According to hybrid DFT (HSE06), Cs$_2$AsTe$_3$ in No. 14 has a calculated E$_g$ of 1.4 eV.
According to hybrid DFT (HSE06), ordered MoTe$_{0.5}$Se$_{1.5}$ in No. 156 has a calculated E$_g$ of 1.1 eV. Experiment gives MoTe0.5Se1.5 (alloy, P63/mmc) an optical gap of 1.42 eV (1 layer, photoluminescence peak).